PBEsol gives GeSiO$_4$ (space group C2) a volume of 15.8 Å^3/atom.
SevenNet-0 (machine-learned potential) predicts that layered LiCoO2 has a volume of 8.2 Å^3/atom. In experiments on LiCoO2 (R-3m), the volume is 8.04 Å³/atom (298 K, diffraction).
MACE-MPA-0 (machine-learned potential) predicts that SrAl2SnO6 (space group P4/mmm) has a volume of 10.9 Å^3/atom.
MEAM (force field) gives MnFe$_3$ (space group Cmmm) a volume of 11.9 Å^3/atom.